Simulation summary

Compound & Symmetry & Case & Theory & Remark & Result & measured \\
\hline
orthorhombic Rh$_3$IrY$_2$Ge$_4$ & C222, #21 & point defect $\mathrm{Pb_{Ge}}$ (next to 1 Ge and 4 Rh), 1 out of 12 & r²SCAN+rVV10 & - & substitution energy E$_{sub}$ 1.98 eV & - \\
orthorhombic RuB$_2$ & - & point defect $\mathrm{Ti_{Ru}}$, 1 out of 8 & PET-OMAD-S (machine-learned potential) & - & substitution energy E$_{sub}$ -0.52 eV & - \\
Mg4PdAg2 & R-3m & Cd substituting for Ag, 1 in 8 & r2SCAN & - & lattice parameter a 4.584 angstrom; unit-cell parameter c 22.25 angstrom; average distance from the dopant site to its 11 nearest neighbors 2.940 angstrom; atomic volume change ΔΩ/Ω$_0$ 0.948 % & - \\
tetragonal SnZnAg$_2$S$_4$ & I$\bar{4}$, #82 & point defect $\mathrm{Ge_{Sn}}$, 1 out of 4 & HSE06 & - & computed largest spacing between adjacent energy levels near the Fermi level 1.786 eV; computed E$_{LUMO}$ − E$_{HOMO}$ 1.786 eV & - \\
trigonal IrNaRbF$_6$ & P312, #149 & neutral point defect $\mathrm{Na_{i}}$, cell size N$_{atoms}$ = 27 & r2SCAN & - & greatest distance moved by any host atom 0.235 angstrom & - \\
rhombohedral In$_7$P$_2$As$_2$Sb$_3$ & R3m, #160 & - & PBEsol & - & enthalpy of formation -0.10 eV per atom & - \\
trigonal CdAt$_2$ & P$\bar{3}$m1, #164 & sheet, 3 ML & r²SCAN+D3(BJ) & - & computed electronic band gap 2.04 eV & - \\
tetragonal Pb$_3$Au & I$\bar{4}$2m, #121 & - & PBEsol & - & computed electronic band gap 0.00 eV & band gap 0 eV (a metal, no gap) \\
orthorhombic CdCaBaPAs(010) slab & Cmc2$_1$, #36 & t$_{film}$ = 8.6 Å & HSE06 & - & computed electronic band gap 1.07 eV & - \\
tetragonal AgCsCl$_2$(100) slab & - & t$_{film}$ = 9.9 Å & HSEsol & - & EA 2.57 eV & - \\
cubic SiSn & I2$_1$3, #199 & - & r²SCAN-L & - & computed electronic band gap 0.00 eV & - \\
orthorhombic In$_2$RhMg & Cmcm, #63 & - & PBEsol & - & enthalpy of formation -0.35 eV per atom & - \\
CoRu3GeSi3 & R3 & - & HISS & - & DOS within ~0.4 eV of E$_F$ 0.274 states/eV per atom; spin polarisation of the electronic states near the Fermi level 74.94 %; largest local spin magnetic moment μ$_{spin}$ 1.564 μB & - \\
ScCuPb & P-62m & - & r2SCAN & - & DOS within ~0.4 eV of E$_F$ 0.245 states/eV per atom & - \\
orthorhombic Ru$_6$MnV$_5$ & Cmmm, #65 & - & r2SCAN & not the ground state & total magnetic moment per atom 0.55 μB per atom & - \\
triclinic Al$_3$Ga$_7$ & P$\bar{1}$, #2 & neutral point defect $\mathrm{V_{Ga}}$ (site 3 of 4), cell size N$_{atoms}$ = 30 & PBEsol & doubtful & DOS within ~0.4 eV of E$_F$ 0.355 states/eV per atom & - \\